With SevenNet-l3i5 (machine-learned potential), we obtain for Mg11Co2 [I-43m] a bulk elastic modulus of 46 GPa.

With PBEsol, we obtain for ordered Sn0.5Ge0.5 [Pmma] a bulk elastic modulus of 51 GPa.

With GFN1-xTB (tight binding), we obtain for AlGa3In2P6 [Cm] a bulk elastic modulus of 71 GPa.

With PET-MAD-S 1.6+D3(BJ) (machine-learned potential), we obtain for YAlN2 [P4/mmm] a bulk elastic modulus of 181 GPa.

Calculations on HgMn [P4/mmm] (lattice fixed to that of PdHg) with PBEsol yield a bulk elastic modulus of 90 GPa.

With MACE-MPA-0 (machine-learned potential), we obtain for Al3ScO6 [R3] a bulk elastic modulus of 204 GPa.

Calculations on CSi2 [P3m1] with PBE yield a bulk elastic modulus of 133 GPa.

Calculations on Ag2In3 [C2/m] with SevenNet-0 (machine-learned potential) yield a bulk elastic modulus of 50 GPa.

Calculations on MgZn2O3 [P3m1] with PBE yield a bulk elastic modulus of 124 GPa.

With MACE-MPA-0 (machine-learned potential), we obtain for NiPdCo5 [Cm] a bulk elastic modulus of 193 GPa.

With PET-OMat-S (machine-learned potential), we obtain for AlFeLa2O6 [R-3] a bulk elastic modulus of 68 GPa.

Calculations on γ-InSe [R3m] with LDA yield a bulk elastic modulus of 29 GPa. Experimentally, it has a bulk modulus of 24 GPa (3-layer polytype, single crystal, single-crystal X-ray diffraction under pressure).

Calculations on W3Pt [Pm-3m] with PBE yield a bulk elastic modulus of 300 GPa.

With MACE-MPA-0 (machine-learned potential), we obtain for Ni2FeB3 [C2/m] a bulk elastic modulus of 232 GPa.

Calculations on MoIr9 [P-6m2] with PET-OMat-S (machine-learned potential) yield a bulk elastic modulus of 321 GPa.

With SevenNet-l3i5 (machine-learned potential), we obtain for Ag3Au5 [I4/mmm] a bulk elastic modulus of 120 GPa.